Simulation summary

Co4ZnIn3 (P4/mmm, tetragonal) by PBEsol -> volume 14 Å^3/atom
SnTeS4 (P-1, triclinic), +1% biaxial strain in (100), no Poisson relaxation by GW (G0W0@r²SCAN) -> theoretical lowest direct bandgap 1.619 eV
Ag3NO3Se (R3c, rhombohedral) by r²SCAN -> isotropic shear modulus μ (Hill approximation) 10.66 GPa, E_Hill 30.06 GPa, second-order elastic constant C11 81.44 GPa, second-order elastic constant C12 53.33 GPa, second-order elastic constant C13 42.75 GPa
MgSnCl6 (R-3, rhombohedral) by PBEsol -> lowest Γ-point phonon frequency excluding acoustic modes (imaginary reported as negative) 85.49 1/cm, average electronic part of the relative permittivity 3.814, static refractive index n(0) averaged over directions 1.953
CaCoAuSi2 (I-4m2) by r²SCAN -> volume 17 Å^3/atom
PtRhNiAl3 (I4/mmm, tetragonal) by r²SCAN+SOC -> volume 13 Å^3/atom
Co5Ni2Si2Ge2 (P3m1, trigonal) by PBEsol -> density of states N(E) averaged over approximately E_F ± 0.4 eV 0.928 states/eV per atom, near-E_F spin polarization -2.80 %, largest single-site spin moment (m_max) 0.086 Bohr magnetons
CdGa7 (Fm-3m, cubic) by HSE06 -> formation energy from the elements 0.1 eV per atom
HgPbSe (P4/nmm, tetragonal) by PBEsol -> volume 27 Å^3/atom
Mg2CdI6 (C2/m), at 4 GPa by LDA (remark: doubtful) -> m_h* (harmonic average over directions) 0.732 m₀
HfCoGe (Pnma), +1.5% biaxial strain in the (010) plane by PBEsol -> volume 15 Å^3/atom
HfNb3O8 (R-3m), -1% biaxial strain in the (0001) plane by PBEsol -> density of states N(E) averaged over approximately E_F ± 0.4 eV 0.756 states/eV per atom, strain energy E_s 2.040 meV/atom, mean biaxial stress (tension positive) -2.311 GPa
Ag2PdAuSn2 (P4/nmm, tetragonal) by PBEsol -> bulk modulus 110 GPa
Mn3Pb (P4mm, tetragonal) by rSCAN -> theoretical band-gap energy 0.0 eV
SrPtSn2Ge (I4mm, tetragonal) by PET-OMat-S (machine-learned potential) -> isotropic shear modulus μ (Hill approximation) 19.35 GPa, E_Hill 52.27 GPa, second-order elastic constant C11 80.27 GPa, second-order elastic constant C12 39.30 GPa, second-order elastic constant C13 51.73 GPa, second-order elastic constant C33 80.30 GPa
V6Ga2C (I4/mmm, tetragonal), biaxial ε_∥ = +0.75%, (100) plane by r²SCAN (remark: doubtful: the cells may differ in a second way, such as a distortion that only some of them made, so their differences needn't come from the stated change) -> density of states N(E) averaged over approximately E_F ± 0.2 eV 0.697 states/eV per atom, strain energy E_s -1.695 meV/atom, mean biaxial stress (tension positive) -0.711 GPa
YbMn2Ge2 (I4/mmm, tetragonal), biaxial ε_∥ = -1.6%, (001) plane by r²SCAN (remark: not the ground state; doubtful: two programs disagree under PBEsol) -> density of states N(E) averaged over approximately E_F ± 0.2 eV 0.434 states/eV per atom
C16H6S6 (C2/c, monoclinic) by LDA -> average electron effective mass 2.84 m₀
6H-SiC (P63mc, hexagonal), initial symmetry P63mc by RS-DDH -> theoretical band-gap energy 3.0 eV; vs expt.: band gap = 2.9 eV (6H, 298 K)
ferroelectric LiTaO3 (R3c), -1% uniaxial strain along [1-100] by PBEsol -> theoretical band-gap energy 3.7 eV; vs expt.: unstrained LiTaO3 (R3c): band gap = 4.5 eV (UV absorption edge)
Mn2Fe3Pt2Ni3 (P4/mmm, tetragonal) by r²SCAN (remark: doubtful) -> polycrystalline shear wave velocity 2.616 km/s, θ_D from the mean sound velocity 372.6 K
Mg4Zn4Se7Te (P3m1, trigonal) by MS-PBEl (remark: doubtful: it includes the strain energy of another functional's geometry) -> formation energy from the elements -0.9 eV per atom
MnFe2Co (I4/mmm, tetragonal) by SevenNet-l3i5 (machine-learned potential) -> volume 11 Å^3/atom
Zr4O2SbS (P-6m2, hexagonal), applied [0001]–[1-100] shear of +1.5% by WC -> density of states N(E) averaged over approximately E_F ± 0.2 eV 0.515 states/eV per atom
Nb3Co4Al (P4/mmm, tetragonal) by MACE-MPA-0 (machine-learned potential) (remark: without LO-TO splitting) -> maximum zone-center phonon frequency (no LO-TO splitting) 370 1/cm
In3Se2S (P3m1, trigonal), at 3 gigapascals by r²SCAN+D3(BJ) -> cell length a 3.901 Å, c-axis lattice parameter 23.89 Å, crystal density 5.638 g/cm^3, mean nearest-neighbour (NN) spacing 2.575 Å
WTiTe4 (Cmm2, orthorhombic) by rev-vdW-DF2 -> volume 26 Å^3/atom
WMoRu5Ir (C2) by r²SCAN -> theoretical band-gap energy 0.0 eV
NbMo5Ir2 (P-4m2) by LDA -> density of states N(E) averaged over approximately E_F ± 0.2 eV 1.158 states/eV per atom
InAlCl6 (C2, monoclinic), uniaxial strain ε = +0.5% along [100] by HSE06+BSE -> binding energy of the first direct exciton 1.295 eV, lowest optically allowed excitonic transition energy 4.280 eV, lowest photon energy hν with α ≥ 10 μm⁻¹ 4.232 eV, optical reflectance for 589 nm light 10.07 %, index of refraction at 589 nm 1.930
CaBiSe2F (P4/nmm, tetragonal) by r²SCAN -> volume 24 Å^3/atom
InGa5Al2As8 (C2, monoclinic), at 4.5 gigapascals by PBEsol -> volume 22 Å^3/atom